First-principles data

Crystal; Space group; System; expt.; Method; Remark; Result
InAlO3 (indium aluminum oxide); No. 160; -1.5% biaxial strain in the (0001) plane, other dimensions held; -; HSE06@PBE; -; theoretical smallest direct gap 4.447 eV
rock-salt RbF; Fm-3m; at 3 GPa; RbF (Fm-3m) at ambient pressure: volume 22.43 Å³/atom (diffraction); rSCAN; -; volume 20.5 Å³ per atom
Ti2CGe MAX phase; -; +2% biaxial strain in the (0001) plane; -; MACE-MPA-0 (machine-learned potential); -; volume 13.7 Å³ per atom
Bi; Im-3m; -; -; WC; doubtful: it includes the strain energy of another functional's geometry; energy relative to the R-3m structure 89.02 meV/atom
TiHfCN; No. 123; -; -; r²SCAN; -; "lowest optical phonon at the zone centre (negative if imaginary) 224.4 cm⁻¹; resistivity from phonons at 300 K (in the basal plane) 15.81 μΩ cm; resistivity from phonons at 300 K (along c) 16.32 μΩ cm; electron-phonon coupling constant λ 0.522; electrons' mean free path at 300 K 6.875 nm"
CsO; Immm; -1.2% biaxial strain in the (001) plane; -; HSE06@PBE; -; theoretical band gap 3.42 eV
Ta-Ag-Co compound TaAgCo2; No. 123; on the lattice of TaRuCo2; -; GGA-PBE; doubtful; density of states within about 0.2 eV of the Fermi level 0.310 states/eV per atom
HfNbC2 (hafnium niobium carbide); No. 164; -; -; r²SCAN; -; "resistivity times mean free path, ρλ (in the basal plane) 12.23 10⁻¹⁶ Ω m²; resistivity times mean free path, ρλ (along c) 16.77 10⁻¹⁶ Ω m²"
BaAuSb (barium gold antimonide); No. 194; -; -; HSEsol; -; theoretical band gap 0.00 eV
Ta-Ga compound TaGa3; No. 221; -; -; GGA-PBEsol; -; "density 10.30 g/cm³; mean distance to the nearest neighbour 2.812 Å; lattice constant a 3.977 Å; mean distance from the Ta site to its 12 nearest neighbours 2.812 Å"
MgTi3B8 (magnesium titanium boride); No. 191; -; -; PET-OMAD-S (machine-learned potential); -; "elastic constant C44 203.1 GPa; highest zone-centre vibration of the computed cell 908.3 cm⁻¹; energy of mixing from MgB2 and TiB2 in the P6/mmm structure 17.82 meV/atom; Poisson's ratio (Hill average) 0.106; longitudinal speed of sound in a polycrystal 10.99 km/s; transverse speed of sound in a polycrystal 7.298 km/s"
zinc blende gallium monophosphide; -; on the lattice of AlP; unstrained GaP (F-43m): smallest direct gap 2.78 eV (E0 end point of the alloy series); GW (G0W0 from PBE); -; theoretical smallest direct gap 2.628 eV